Pd₃Al₂ (I4/mmm) by r2SCAN → compression modulus 169 GPa
Nd₂RuAl₃ (P6₃/mmc) by r²SCAN+rVV10 → compression modulus 96 GPa
PdAu₂Ga₃ (Pmc2₁) by r2SCAN → compression modulus 118 GPa
BaNi2F6 (P-31m) by r2SCAN → compression modulus 72 GPa
wollastonite (calcium metasilicate) (P1̄) by r2SCAN → compression modulus 103 GPa; vs expt.: CaSiO3 (perovskite, Pm-3m): bulk modulus = 246 GPa (298 K, extrapolated to zero pressure (unquenchable phase), K0' fixed at 4, XRD compression)
In₄SbS₈ (Cm) by PBEsol → compression modulus 29 GPa
SiAs₄Te₇ (P3̄m1) by r²SCAN+D4 → compression modulus 36 GPa
TbNiGa4 (Cmcm) by r2SCAN → compression modulus 99 GPa
TlYTe4 (P4/nbm) by r2SCAN → compression modulus 33 GPa
HgCd2 (I4/mmm) by r2SCAN → compression modulus 49 GPa
geikielite (MgTiO3) (R-3) by r²SCAN+U → compression modulus 179 GPa; vs expt.: bulk modulus = 161 GPa (single crystal, high-pressure single-crystal X-ray diffraction)
Ti₂TcCo (Fm3̄m) by r2SCAN → compression modulus 189 GPa
HgIn₄P₄S (Cm) by r²SCAN+rVV10 → compression modulus 67 GPa
bct triiron boride by r2SCAN → compression modulus 194 GPa
MnP-type nickel germanide by r²SCAN+rVV10 → compression modulus 155 GPa
Sr₃Ga₃N₅ (C2/c) by r2SCAN → compression modulus 92 GPa
Ba₃Ca₂Si₂N₆ (C2/c) by r2SCAN → compression modulus 83 GPa
Nb₄Re₂N (Fd3̄m) by r2SCAN → compression modulus 262 GPa
SnSi3Te4 (R3m) by r²SCAN+rVV10 → compression modulus 35 GPa
Ba₃Fe₃SbSi₂O₁₄ (P321) by r²SCAN+U → compression modulus 98 GPa
CaBeSe₂ (Fdd2) by r2SCAN → compression modulus 53 GPa
BaMg₅As₄ (P3̄m1) by r²SCAN+rVV10 → compression modulus 55 GPa
HfTa₂Te₆ (C2/m) by r²SCAN+rVV10 → compression modulus 33 GPa
Ba3Ga4O9 (P-1) by r²SCAN+rVV10 → compression modulus 78 GPa